Computed values

Ga2NP (space group Pmc21)
functional: PBEsol
volume: 15 Å³/atom

RhPdZnAl(110) surface (space group #99), thickness t = 4.3 Å
functional: PBEsol
surface energy: 1.8 J/m2

In2S5 (space group #12)
functional: HSE06+D3(BJ)
calculated band gap: 1.8 eV

KLiS, slab cut parallel to the (100) plane, ca. 13 Å thick, outermost potassium exchanged for cesium
functional: PBEsol
ionization energy: 3.5 eV

Ta3Mo5 (space group P4/mmm), neutral Mo vacancy (next to 2 Mo and 6 Ta), 32-atom cell, Ta-rich
functional: r2SCAN+SOC
defect formation energy: 3.5 eV

Mg8Pt2Bi3 (space group #65), neutral magnesium antisite on the platinum site, 26 atoms/cell
functional: HLE17
density of states within about 0.4 eV of the Fermi level: 0.361 states/eV per atom

In5PAs2Sb2 (space group Imm2), (100) surface, 8.8 Å film
functional: r2SCAN+SOC
remark: doubtful: it includes the strain energy of another functional's geometry
surface energy: 0.5 J/m2

Ag5Cu (space group Cm), (010) surface, 8.5 Å film
functional: HSE06
work function: 4.0 eV

LaSc3I4Br4 (space group #8)
functional: rVV10
energy of formation: -1.7 eV/atom

Ca3NSb (space group #194), substitutional silicon impurity at the antimony site, 1 in every 6 substituted
functional: MACE-MPA-0 (machine-learned potential)
substitution energy: 2.5 eV

InAlPSb (space group Pmm2), neutral In vacancy (site 1 of 3), 24-atom cell
functional: r2SCAN
mean outward shift of the defect site's first shell of neighbours: -0.528 Å
largest shift of a host atom: 0.584 Å

Y3Ru3Zn8 (space group #12), neutral vacancy on the yttrium sublattice (12-fold site), 28-atom cell, μi = μi(pure element)
functional: HSE06
remark: doubtful: it includes the strain energy of another functional's geometry
defect formation energy: 2.9 eV

Y5RhPd4(101) surface (space group #123), thickness t = 6.8 Å
functional: HSE06
remark: doubtful: it includes the strain energy of another functional's geometry
surface energy: 1.4 J/m2

orthorhombic Cu2GeSe3, substitutional chlorine impurity at the selenium site (next to 3 Cu and 1 Ge), 1 in every 15 substituted
functional: r2SCAN
density of states within about 0.4 eV of the Fermi level: 0.281 states/eV per atom

Zn2SiO4(101) surface (space group #121), thickness t = 8.1 Å
functional: LDA
ionization energy: 7.3 eV

PtSe2 (space group R-3m), sheet, 3 layers
functional: HSE06
calculated band gap: 0.9 eV
measured: PtSe2 (1T, P-3m1): band gap 1.95 eV (monolayer, film, scanning tunnelling spectroscopy)

NbW3CN3 (space group #187), substitutional antimony impurity at the tungsten site, 1 in every 9 substituted
functional: AM05
remark: doubtful: it includes the strain energy of another functional's geometry
substitution energy: 4.8 eV

CdZn3S2Te2 (space group P3m1)
functional: r2SCAN
volume: 25 Å³/atom

Sr3YRhO6 (space group #167), substitutional manganese impurity at the rhodium site, 1 in every 4 substituted
functional: r2SCAN
net spin moment of the cell: 4 μB
largest spin moment on one atom: 3.424 μB

CsNa2Bi(110) surface (space group #225), thickness t = 5.7 Å
functional: HSE06
ionization energy: 2.2 eV

V2WSi2, slab cut parallel to the (100) plane, slab thickness of about 10 Å, surface indexed in the ordered cell
functional: MS0
density of states within about 0.2 eV of the Fermi level: 0.644 states/eV per atom

ZrAuAl2, (001) film, about 13 Å thick (on the ordered crystal's own axes), with Sn for the outermost Al
functional: HSE06
density of states within about 0.2 eV of the Fermi level: 0.366 states/eV per atom

FePd2Ni5 (space group I4/mmm), neutral Fe vacancy, 32-atom cell, from the pure elements
functional: MACE-MPA-0 (machine-learned potential)
defect formation energy: 2.0 eV

BeGeN2(010) surface (space group #33), thickness t = 14.8 Å
functional: HISS+SOC
electron affinity: 2.7 eV

Y6Ga6Se2S (space group #12)
functional: LDA
density of states within about 0.4 eV of the Fermi level: 0.245 states/eV per atom

ZrTi2N4 (space group #63)
functional: PBEsol
volume: 10 Å³/atom

Nd2Pt2O7 (space group #227)
functional: TASK
largest spin moment on one atom: 2.880 μB

LaZrTe3 (space group #12)
functional: PBEsol
volume: 30 Å³/atom

Pb4CdTe5, slab cut parallel to the (100) plane, approximately 8 Å thick, {322} in cubic notation
functional: HISS
calculated band gap: 0.9 eV

Ca2BiF (space group P4/nmm), (001) surface, 8.8 Å film
functional: r2SCAN
surface energy: 0.5 J/m2

ScZrSe (space group P4/nmm), (101) surface, 10.4 Å film
functional: TM
density of states within about 0.2 eV of the Fermi level: 1.080 states/eV per atom

InGa3PAs3 (space group P1)
functional: HSE06
calculated widest gap near the Fermi level: 0.987 eV
calculated gap between filled and empty levels: 0.987 eV